Sr3MgO4 (space group Pm-3m) by PBEsol -> Voigt–Reuss–Hill shear modulus 65.06 GPa, E_VRH 160.8 GPa, max. Γ phonon freq. (computed cell) 369.2 cm-1, Poisson's ratio (Hill) 0.236, longitudinal sound speed in the polycrystalline material 6.309 km/s, S-wave velocity of the polycrystalline material 3.710 km/s
zircon-type LuVO4 by PBEsol -> Voigt–Reuss–Hill shear modulus 54.86 GPa, E_VRH 146.4 GPa, elastic modulus C11 268.3 GPa, elastic modulus C12 55.98 GPa, elastic modulus C13 92.88 GPa, elastic modulus C33 317.4 GPa
rutile-type SiO2, uniaxial strain ∥ [100]: +2% by PBEsol -> Voigt–Reuss–Hill shear modulus 209.6 GPa, E_VRH 502.5 GPa, ΔE vs. the undeformed cell 2.944 meV per atom, applied uniaxial stress (σ > 0 for tension) 6.243 GPa, Poisson's ratio (Hill) 0.199 [measured: unstrained SiO2 (P42/mnm): shear modulus = 220 GPa (ultrasonic sound velocities), Young's modulus = 531 GPa (ultrasonic sound velocities), Poisson's ratio = 0.217 (single crystal, Hill average of measured single-crystal constants)]
B2NP (space group P-4m2), uniaxial strain ∥ [001]: +1% by PBEsol -> Voigt–Reuss–Hill shear modulus 212.5 GPa, E_VRH 485.4 GPa, elastic modulus C11 513.3 GPa, elastic modulus C12 36.98 GPa, elastic modulus C13 108.7 GPa